FeAs2 in Pnnm, start: r²SCAN; GW (G0W0 from r²SCAN); computed energy gap: 0.5 eV; vs experimental value: band gap 0.22 eV
Cu2In2TeS3 in C2; HSE06; computed energy gap: 1.1 eV
YBi12Sc11O48 in C2; r²SCANh; computed energy gap: 2.5 eV
Fe11Co5 in P4/mmm; r2SCAN; computed energy gap: 0.0 eV